L10 NiFe (P4/mmm) by PBEsol => magnetic moment 1.59 μB per atom; vs experiment: Fe0.5Ni0.5 (alloy, Fm-3m): saturation moment per atom = 1.65 μB (magnetisation)
orthorhombic molybdenum rhenium sulfide (Mo₃ReS₈) (Pmm2), +0.5% [010] uniaxial strain by PBE+D3(BJ) => density of states within about 0.4 eV of the Fermi level 0.241 states/eV per atom
Nb2Mo3 (C2/m), -1% uniaxial strain along [100] by r²SCAN+D3(BJ) => density of states within about 0.2 eV of the Fermi level 0.521 states/eV per atom
tetragonal barium cobalt bismuth oxide (BaCo₂Bi₂O) (P4/mmm) by PBE => volume 22.7 Å³ per atom
Pb3Si (P3m1) by WC (remark: doubtful) => mean Fermi velocity 5.006 10⁵ m/s
trigonal Sc₂GeSb₂S₇ (P3̄m1) by PBEsol => electron effective mass 0.45 electron masses
trigonal sodium silver manganese oxide (Na₈Ag₆Mn₂O₉) (P3̄) by PBE+U => formation energy -1.09 eV per atom
trigonal tungsten molybdenum oxide (W₂MoO₉) (P3̄m1), +3% biaxial strain parallel to (0001) by PBE (remark: doubtful: the gap is so narrow that the bands may be inverted) => electron effective mass 0.23 electron masses